## Mg2TiSiO6 (R3), -1.2% uniaxial strain along [11-20]
GGA-PBEsol results
V/N: 9.2 A^3/atom

## Cd2HgS3 (Imm2)
r²SCAN results
V/N: 25.6 A^3/atom

## SnSi₂CGe₂ (Imm2, #44)
PET-OMAD-S (machine-learned potential) results
V/N: 18.9 A^3/atom

## K₂SbNbO₆ (Fm3̄m, #225)
GGA-PBE results
V/N: 13.3 A^3/atom

## ReSSe (R3m, #160)
LDA results
V/N: 17.7 A^3/atom

## alpha-CsCl (Pm3̄m, #221)
MS2 results
V/N: 35.4 A^3/atom
measured: volume = 35.04 Å³/atom (diffraction)

## rutile NbO₂
GGA-PBE results
V/N: 12.0 A^3/atom
measured: NbO2 (I41/a): volume = 11.71 Å³/atom (diffraction)

## ordered BaSe₀.₇₅S₁.₂₅ (P1, #1)
r²SCAN results
V/N: 31.3 A^3/atom

## cobalt zirconium silicide (Co₂ZrSi₂) (I4/mmm, #139), +3% biaxial strain in the (001) plane
GGA-PBEsol results
V/N: 13.6 A^3/atom

## B2 AuZn (Pm3̄m, #221)
GGA-PBE results
V/N: 16.2 A^3/atom
measured: volume = 15.48 Å³/atom (diffraction)

## lead cobalt nitride (Pb₂CoN₂) (I4/mmm, #139)
MACE-MPA-0 (machine-learned potential) results
remark: not the ground state
V/N: 16.7 A^3/atom

## erbium manganese germanide (ErMnGe) (Pnma, #62)
GGA-PBE results
V/N: 18.9 A^3/atom
measured: volume = 19.19 Å³/atom (diffraction)

## NbZr3Se8 (Pmm2)
r2SCAN+D3(BJ) results
V/N: 24.6 A^3/atom

## lanthanum tantalum oxide (LaTaO₄) (P4̄m2, #115)
CHGNet 0.3.0 (machine-learned potential) results
V/N: 12.7 A^3/atom
measured: LaTaO4 (Cmc21): volume = 13.72 Å³/atom (diffraction)

## Ge3Si5 (P3m1), -3% biaxial strain in the (0001) plane
MACE-MPA-0 (machine-learned potential) results
V/N: 20.5 A^3/atom

## intermetallic V₃Mn (Cmmm, #65), -1.2% uniaxial strain along [001]
GGA-PBE results
V/N: 12.6 A^3/atom